Simulation summary

With vdW-DF3-opt2, we obtain for ScAlO3 perovskite a formation energy of -3.5 eV per atom.

Calculations on rock-salt VN with r²SCANh yield a Debye temperature of 871 K. In experiments on it, the Debye temperature is 420 K (B1, calorimetric, computed per mole of metal atoms, not per mole of all atoms, low-temperature specific heat).

Calculations on BaTm2ZnO5 (Pnma) with r²SCAN+rVV10 (remark: 4f levels left out) yield a calculated band gap of 3.6 eV.

With r²SCAN0, we obtain for RbSn2Br5 (I4/mcm) a calculated least direct gap of 4.19 eV. In experiments on it, the optical gap is 3.2 eV (powder, optical spectroscopy).

With r²SCAN0, we obtain for BaZnOS (Cmcm) (based on the r2SCAN crystal structure) a calculated least direct gap of 4.77 eV.

With rVV10, we obtain for calcite-type CdCO3 a bulk modulus of 99 GPa. Measurements on it find a bulk modulus of 97 GPa.

With r²SCANh, we obtain for L21 Co2MnGe a net magnetic moment of 1.3 μB per atom. Experiment gives Co2MnGe (Fm-3m) a saturation moment per atom of 1.27 μB (magnetisation measurement).

Calculations on V4O7 (P-1) with HSEsol yield a volume of 10 Å³ per atom. Experimentally, it has a volume of 9.82 Å³/atom (diffraction).

With r2SCAN meta-GGA, we obtain for α-Tl a cohesive energy of 2.08 eV per atom. When Tl (P63/mmc) is measured, the cohesive energy is 186 kJ/mol, or 1.93 eV per atom (enthalpy of atomization).

With BEEF-vdW, we obtain for rock-salt PbTe a formation energy of -0.4 eV per atom. As measured, it has a formation enthalpy of -70.7 kJ/mol (298 K).

Calculations on C14 HfAl2 (P63/mmc) with BLYP yield a lattice constant a of 5.296 Å and a lattice constant c of 8.792 Å. In the lab, HfAl2 (P63/mmc) shows a = 5.241, c = 8.674 Å (powder X-ray diffraction).

With r²SCAN0, we obtain for B4C (Cm) a static dielectric constant of 7. When B4C (rhombohedral, R-3m) is measured, the static permittivity is 10.

With r2SCAN meta-GGA, we obtain for tetragonal BiOBr a volume of 22 Å³ per atom. Experiment gives it a volume of 20.64 Å³/atom (diffraction).

With r²SCANh, we obtain for LiAl(PO4)(OH) (P-1) a formation energy of -2.6 eV per atom.

With HSE06 hybrid DFT, we obtain for K3NaSn3Se8 (P4/nbm) a calculated least direct gap of 2.48 eV.

Calculations on L21 Ru2VGe with r²SCAN0 yield a calculated least direct gap of 1.58 eV.